How well do first-principles methods describe Zr3Al2 (P42/mnm)?

Lattice constant c: calculated: DFT-r2SCAN 6.981 Å | measured: 6.998 Å (Zr3Al2 type); 6.997 Å; 6.996 Å (tetragonal); 7.012 Å (tetragonal)
Band gap: calculated: DFT (LDA) 0.00 eV; vdW-DF2 0.00 eV; r2SCAN+rVV10 0.00 eV; DFT-PBEsol 0.00 eV; DFT-r2SCAN 0.00 eV; DFT-HSE06 0.00 eV | measured: 0 eV (metallic, no gap)
Lattice constant a: calculated: DFT-r2SCAN 7.656 Å | measured: 7.632 Å